DFT results

formula & space group & system & experimental value & functional & remark & theoretical band gap E_g [eV] \\
\hline
FrLi₂P & Pmmn & - & - & mBEEF & - & 1.13 \\
(101̄0)-oriented Cu₁₁Al surface & P6̄2m & 7.6 Å thick film & - & BEEF-vdW & - & 0.00 \\
MgZrSb & - & (001) surface slab, about 7 Å thick, orientation given in the ordered crystal's axes, with lutetium in place of the outermost magnesium & - & HSE06 & - & 0.00 \\
(110)-oriented K₂Pd₃Te₄ surface & Fmmm & 11.4 Å thick film & - & HSE06 & - & 0.00 \\
CaPdGa2Ge & I4mm & - & - & HSE06 & - & 0.00 \\
(100)-oriented U₂Pt₂In surface & P4/mbm & 3.8 Å thick film & bulk U2Pt2In (U3Si2 type, P4/mbm): band gap = 0 eV (a metal, no gap) & r2SCAN & not the ground state & 0.00 \\
(101̄0)-oriented ordered TaW₄.₅Mo₀.₅ surface & P3̄m1 & 7.8 Å thick film & - & HSE06 & - & 0.00 \\
VPd₂ & - & (100) surface slab, thickness ~12 Å, Pt replacing the outermost Pd atoms & - & HSE06 & - & 0.00 \\
Sn₃S₂Se₄ & - & ultrathin sheet & - & WC & - & 0.88 \\
(110)-oriented ordered LaIn₀.₅Ga₀.₅ surface & Fm3̄m & 13.5 Å thick film & - & HSE12 & - & 0.00 \\
(100)-oriented AgCu surface & P4/nmm & 7.1 Å thick film & - & PBEsol & - & 0.00 \\
HgMgZn2Te4 & Pm & - & - & r2SCAN & - & 1.28 \\
FeCo₄ & I4/m & - & - & LDA & - & 0.00 \\
(100)-oriented YTi₂Al₄ surface & I4/mmm & 10.3 Å thick film & - & HSE06 & - & 0.00 \\
(110)-oriented Y₅PdIn₄ surface & P4/mmm & 9.9 Å thick film & - & HSE06 & - & 0.00 \\
lanthanum iodide & Cmcm & - & band gap = 3.3 eV & r2SCAN+D3(BJ) & - & 2.22 \\
SrSn2Te3 & Pmc21 & (110) surface, 8.0 Å film & - & HSE06 & - & 1.39 \\
GeTeSe & P2₁/c & - & - & rev-vdW-DF2 & - & 0.22 \\
(001)-oriented CrIr₄ surface & I4/m & 9.4 Å thick film & - & r2SCAN+rVV10 & - & 0.00 \\
(100)-oriented ordered In₀.₆Al₀.₄P₀.₆As₀.₄ surface & Imm2 & 4.1 Å thick film & - & r2SCAN & - & 1.90 \\
CsCrVCl₆ & P312 & - & - & r2SCAN & - & 0.71 \\
Rh₃Ru₄Ti & Pmm2 & - & - & PBEsol & - & 0.00 \\
(010)-oriented Mg₄La₂PtAg surface & Amm2 & 8.8 Å thick film & - & HISS & - & 0.00 \\
(001)-oriented hafnium disulfide surface & Fd3̄m & 10.2 Å thick film & bulk HfS2 (phase not stated): band gap = 1.96 eV (single crystal, 298 K, indirect, E perpendicular to c, optical transmission) & r2SCAN & - & 1.11 \\